| Compound | Space group | System | measured | Theory | Computed minimum direct band gap [eV] |
|---|---|---|---|---|---|
| copper scandium oxide | P6$_{3}$/mmc | at the lattice parameters of CuGaO$_{2}$ | unstrained CuScO2 (3-layer polytype, R-3m): optical gap 3.88 eV (powder, UV-vis absorption spectra) | mBJ | 2.231 |